Computed values

Au2AgBi (P-6m2) / PBE (remark: doubtful: it includes the strain energy of another functional's geometry) / formation energy from the elements: 0.06 eV atom⁻¹
CoNiSi (Pnma) / PBE / atomic volume: 10.8 Å3/atom
monoclinic tungstia (P21/c) / PBEsol (remark: doubtful) / effective mass of electrons: 0.44 m_e [experiment: electron mass 0.9 m_e (298 K, approximate value)]
SnSeTe, isolated sheet / r2SCAN / mean density of states in a window of roughly ±0.2 eV centred on EF: 0.610 states/eV per atom
KMnAs (P4/nmm) / PBEsol / arithmetic mean of the Voigt and Reuss shear moduli: 18.71 GPa / Hill-averaged Young's modulus: 44.12 GPa / maximum atom-resolved spin moment: 3.507 μB / Hill-averaged Poisson ratio: 0.179 / polycrystalline longitudinal sound velocity: 3.454 km s⁻¹ [experiment: ordered moment 4.03 μB (for Mn, at 14 K, by neutron diffraction)]
CdZn3Te4 (P-43m) / SevenNet-l3i5 (machine-learned potential) / polycrystalline longitudinal sound velocity: 3.450 km s⁻¹ / transverse elastic wave velocity in the polycrystal: 1.780 km s⁻¹ / Debye temperature from elastic constants: 188.5 K
Ni4GeSi3 (Amm2), +1.5% (001) biaxial strain / MACE-MPA-0 (machine-learned potential) / ΔE vs. the undeformed cell: 4.443 meV/atom / mean in-plane normal stress in the tension-positive convention: 3.884 GPa
C5Si (P3m1) / PBE / effective mass of electrons: 0.43 m_e
Sn2ZnO3 (C2/m) / LDA / formation energy from the elements: -1.36 eV atom⁻¹
Hf2GeSiO8 (I-4m2), keeping the Hf2SnSiO8 lattice / PBEsol+U / hole effective mass (harmonic mean over directions): 2.250 m_e
LiCaSn2 (F-43m) / PBEsol / atomic volume: 25.4 Å3/atom
Sr2Co2O5 (P4/mmm), ferromagnetic order / PBE / computed electronic band gap: 0.00 eV